Computed values

We ran PBE on In$_{3}$Ga$_{2}$AlP$_{6}$ (space group #156) and found that its lattice constant a is 4.051 Å and its cell parameter along the c axis is 19.91 Å.
We ran HSE06 on Pb$_{2}$FeTaO$_{6}$ (space group #225) (remark: not the ground state) and found that its calculated largest energy gap near the Fermi level is 2.662 eV, its calculated E$_{LUMO}$ − E$_{HOMO}$ is 2.662 eV and its maximum atom-resolved spin moment is 4.250 μ_B. Experiment gives Pb2FeTaO6 (alloy, R3m) an ordered moment of 3.08 μB (for Fe, 10 K, neutron powder diffraction).
We ran PBE+D3(BJ) on a neutral W vacancy in 2H-WS2 (space group P63/mmc) (under +2.4% of biaxial strain in the (0001) plane, 24-atom cell) (remark: doubtful: the moment doesn't fit the electron count, so bands are partly filled on this k-mesh) and found that its net μ$_{spin}$ per cell is 0.689 μ_B and its maximum atom-resolved spin moment is 0.113 μ_B.
We ran HSE06@PBE on a sheet of Sn3Se5S (space group R3) (1 layer) (remark: doubtful) and found that its E$_{vac}$ − E$_{CBM}$ is 5.08 eV.
When ordered Sn$_{0.125}$Si$_{0.875}$ (space group #115) is calculated with PBEsol, the calculated E$_{LUMO}$ − E$_{HOMO}$ is 0.196 eV.
We ran optB88-vdW on the (010) surface of InGaAlP3 (space group Imm2) (8.0 Å film) and found that its E$_{vac}$ − E$_{CBM}$ is 4.14 eV.
We ran PBE0@PBE on zircon-type HfSiO$_{4}$ and found that its calculated min. direct gap is 8.581 eV.
When the (10-10) surface of CaAg4Bi2 (space group R-3m) (7.0 Å film) is calculated with PBE, the average nearest-neighbor distance is 2.865 Å, the height difference between the highest and lowest nuclei in the film is 7.655 Å and the minimum interatomic distance is 2.728 Å.
When a (010) slab of Ag$_{3}$SnP$_{7}$ (space group #11) (11.0 Å film) is calculated with LDA (remark: doubtful: the gap is so narrow that the bands may be crossed or inverted), the calculated min. direct gap is 0.201 eV.
When a (100) slab of IrCoGeSi (space group #4) (18.4 Å film) is calculated with LDA, the electronic density of states near the Fermi level (within about 0.2 eV) is 0.583 states/eV per atom.
When Ca substituting for La in La2GaAlO6 (space group R-3) (1 in 6) is calculated with PBE, the lattice constant a is 5.496 Å, the cell parameter along the c axis is 13.27 Å, the mean dopant–neighbour distance over the 3 closest atoms is 2.392 Å and the change in average atomic volume is -0.745 %.
When Li$_{2}$MgZrO$_{4}$ (space group #119) is calculated with HSE06, the calculated bandgap is 4.71 eV.
We ran PET-MAD-S 1.6+D3(BJ) (machine-learned potential) on a nanosheet of Li$_{2}$Mo$_{6}$P$_{3}$Cl$_{3}$ (space group #6) (2 layers) and found that its cleavage energy E$_{cl}$ is 0.44 J/m².
When alpha-Sn is calculated with PBEsol, the electronic density of states near the Fermi level (within about 0.4 eV) is 0.114 states/eV per atom.
When a (001) slab of NiAl$_{2}$ (space group #71) (4.0 Å film) is calculated with PBEsol, the electronic density of states near the Fermi level (within about 0.2 eV) is 0.755 states/eV per atom.
When ZnCd$_{2}$F$_{2}$Br$_{4}$ (space group #139) is calculated with LDA (remark: doubtful: the cell and its end members may not have kept one structure), the ΔE$_{mix}$ vs. I4/mmm Cd$_{3}$F$_{2}$Br$_{4}$ and I4/mmm Zn$_{3}$F$_{2}$Br$_{4}$ is 31.79 meV/atom.
When a nanosheet of HfTiTeSe$_{3}$ is calculated with PBE (remark: doubtful), the electronic density of states near the Fermi level (within about 0.4 eV) is 0.286 states/eV per atom.
When ScAgP$_{2}$S$_{6}$ (space group #163) is calculated with PBE+D3(BJ), the hole effective mass (harmonic mean over directions) is 1.620 m₀.
We ran LDA on substitutional N on the O site (site 3 of 3) in Ta$_{2}$O$_{5}$ (space group #65) (10% N) and found that its lattice constant a is 3.787 Å, its unit cell dimension b is 13.05 Å, its cell parameter along the c axis is 3.844 Å, its mean dopant–neighbour distance over the 2 closest atoms is 1.916 Å and its change in average atomic volume is 1.154 %.
When a (11$\bar{2}$0) slab of CoCu (space group #166) (7.5 Å film) is calculated with PBE, the E$_{vac}$ − E$_{F}$ is 4.39 eV.
When a slab cut parallel to the (10$\bar{1}$0) plane of RuAl$_{2}$ (about 15 Å thick ({211} on the underlying cubic axes)) is calculated with revPBE (remark: doubtful), the electronic density of states near the Fermi level (within about 0.2 eV) is 0.578 states/eV per atom.
When substitutional B on the Si site in ordered Sn$_{0.25}$Ge$_{0.625}$Si$_{0.125}$ (space group #82) (1 in 4) is calculated with PBEsol (remark: doubtful), the substitution energy E$_{sub}$ is 0.86 eV.
When a (110) slab of rock-salt PbS (12.5 Å film) is calculated with MS2 (remark: doubtful: it includes the strain energy of another functional's geometry), the surface energy per unit area is 0.36 J/m².
When a slab cut parallel to the (001) plane of Cu$_{2}$Sb (about 12 Å thick, with Pb for the outermost Sb) is calculated with r2SCAN, the electronic density of states near the Fermi level (within about 0.2 eV) is 0.382 states/eV per atom.
We ran r2SCAN+rVV10 on substitutional Sr on the Y site in LaYO$_{3}$ (space group #155) (1 in 6) and found that its substitution energy E$_{sub}$ is 4.41 eV.
When ordered MoS$_{0.5}$Se$_{1.5}$ (space group #156) is calculated with r2SCAN0, the calculated largest energy gap near the Fermi level is 1.982 eV and the calculated E$_{LUMO}$ − E$_{HOMO}$ is 1.982 eV.
When a (110) slab of bcc In (13.5 Å film) is calculated with MS2, the E$_{vac}$ − E$_{F}$ is 3.92 eV. In experiments on In (tetragonal, In type, I4/mmm), the work function is 4.08 eV.
When a (11$\bar{2}$0) slab of TiTaC (space group #156) (10.7 Å film) is calculated with PBEsol, the average nearest-neighbor distance is 2.086 Å, the height difference between the highest and lowest nuclei in the film is 9.057 Å and the minimum interatomic distance is 2.018 Å.
When a neutral Si vacancy in B20 CoSi (space group P213) (32-atom cell) is calculated with PBE, the average outward breathing displacement of the defect's nearest neighbours is -0.018 Å and the maximum host-atom displacement is 0.087 Å.
We ran PBEsol on the (100) surface of CoNiB2 (space group Pmn21) (8.9 Å film) and found that its density of states at the Fermi level is 0.585 states/eV per atom.
We ran r2SCAN on a (11$\bar{2}$0) slab of w-BN (5.1 Å film) and found that its ionization energy is 6.83 eV.
We ran PBEsol on a (100) slab of In$_{2}$GaP$_{3}$ (space group #119) (6.1 Å film) and found that its E$_{vac}$ − E$_{CBM}$ is 4.82 eV.